compound	space group	case	functional	remark	result	experimental value
MgSiO₃ post-perovskite	-	Ru on the Mg site, sublattice concentration 1/12	TASK	-	computed widest gap near the Fermi level 2.659 eV; computed gap between filled and empty levels 2.659 eV	undoped MgSiO3 (enstatite, Pbca): band gap 8.8 eV (300 K, normal-incidence specular reflectance)
monoclinic Ga₂AlTe₃	C2/m, no. 12	neutral O interstitial defect, cell size N_atoms = 36	optB86b-vdW	-	computed widest gap near the Fermi level 1.251 eV; computed gap between filled and empty levels 1.251 eV	-
hexagonal InGaS₃	P6₁, no. 169	neutral missing S atom (site 1 of 3), cell size N_atoms = 30	RS-DDH	-	computed widest gap near the Fermi level 2.932 eV; computed gap between filled and empty levels 2.932 eV	undoped InGaS3 (P61): band gap 2.73 eV (imaging spectroscopic ellipsometry)
rhombohedral Ba₂AuO₂Cl	R3̄m, no. 166	neutral missing O atom, cell size N_atoms = 42	r²SCAN	-	computed widest gap near the Fermi level 2.092 eV; computed gap between filled and empty levels 2.092 eV	-
Pb3CdSn3Te7	P1	neutral Te-on-Sn antisite (site 3 of 3), 28-atom cell	B3PW91	-	computed widest gap near the Fermi level 0.978 eV; computed gap between filled and empty levels 0.978 eV	-
triclinic LaY₂Sc₃O₉	P1, no. 1	Ca on the Y site (site 1 of 2), sublattice concentration 1/4	r2SCAN0	-	computed widest gap near the Fermi level 3.329 eV; computed gap between filled and empty levels 2.656 eV; net spin moment of the cell 1 μB; largest spin moment on one atom 0.674 μB	-
triclinic H₆CdI₂C₂N₂O₂	P1̄, no. 2	neutral missing I atom, cell size N_atoms = 30	RS-DDH	doubtful	computed widest gap near the Fermi level 2.070 eV	-
inverse spinel LiAl₅O₈	-	neutral native O interstitial, cell size N_atoms = 56	PBE0-1/3	-	computed widest gap near the Fermi level 8.490 eV; computed gap between filled and empty levels 8.490 eV	-
triclinic V₅O₁₂	P1, no. 1	Ti on the vanadium site (site 5 of 5), 10% Ti doping	HSEsol	doubtful	computed widest gap near the Fermi level 1.912 eV	-
orthorhombic CsLa₂CuSe₄	Cmcm, no. 63	-	r2SCAN+D3(BJ)-ATM	-	computed widest gap near the Fermi level 1.225 eV; computed gap between filled and empty levels 1.225 eV	-
Bi₂S₂Se	-	Br on the Se site in a sheet, sublattice concentration 1/7	r2SCAN+D4	-	computed widest gap near the Fermi level 1.358 eV; computed gap between filled and empty levels 0.000 eV	-
rhombohedral Al₆Ge₅	R3̄c, no. 167	Br on the Ge site (4-fold site), sublattice concentration 1/20	HSE	-	computed widest gap near the Fermi level 0.428 eV; computed gap between filled and empty levels 0.000 eV	-